DFT results

- In3Al3P2Sb4 in No. 156: PET-MAD-S 1.6 (machine-learned potential) K0 53 GPa
- iridarsenite (iridium diarsenide): r2SCAN V/N 17.6 A^3/atom; vs experimental value: volume 17.34 Å³/atom (diffraction)
- Mg2LaSi2 in No. 123: PBEsol density of states within about 0.2 eV of the Fermi energy 0.345 states/eV per atom, direction-averaged Drude plasma frequency 3.830 eV, basal-plane Drude plasma energy ħω_p 4.226 eV, product of resistivity and electron mean free path, averaged over directions 22.01 10⁻¹⁶ Ω m², basal-plane resistivity scaling figure of merit (ρ0λ) 18.35 10⁻¹⁶ Ω m²
- Sr2SiGeO6 in No. 225: MACE-MPA-0 (machine-learned potential) formation energy -2.61 eV atom⁻¹
- Hf3TiRh2 in No. 99: PET-OMat-S (machine-learned potential) formation energy -0.60 eV atom⁻¹
- B1 cadmium sulphide, (001) in-plane biaxial strain of -1%: PBEsol energy relative to the unstrained structure 2.207 meV atom⁻¹, average of the two in-plane principal stresses (tension taken as positive) -1.699 GPa
- Ru4RhPt in P-6m2: optPBE-vdW density of states within about 0.2 eV of the Fermi energy 1.161 states/eV per atom
- BeMg2Zn2Te5 in No. 160, uniaxial strain ε = -1.2% along [1-100]: r2SCAN V/N 29.2 A^3/atom
- Ag2HgSiO4 in No. 31: LC-ωPBE calculated lowest direct bandgap 6.758 eV
- NaCdP in No. 216: PET-MAD-S 1.6 (machine-learned potential) frequency of the lowest Γ-point optical mode (negative values denote imaginary frequencies) 158.2 1/cm
- Cs4KCuO2Se in No. 123: HSE06 calculated bandgap 2.06 eV
- SrMgSi in No. 62: HSE06 formation energy -0.43 eV atom⁻¹
- TiRuNiAl in No. 216: LDA frequency of the lowest Γ-point optical mode (negative values denote imaginary frequencies) 200.1 1/cm
- Cd2MgS2Te in No. 44: PET-OMAD-S (machine-learned potential) (remark: without LO-TO splitting) maximum zone-center phonon frequency (no LO-TO splitting) 321 1/cm
- ZrSi2CGe2 in No. 44: HISS calculated bandgap 0.00 eV
- K2TiRuF6 in No. 225: SevenNet-0 (machine-learned potential) frequency of the lowest Γ-point optical mode (negative values denote imaginary frequencies) -83.63 1/cm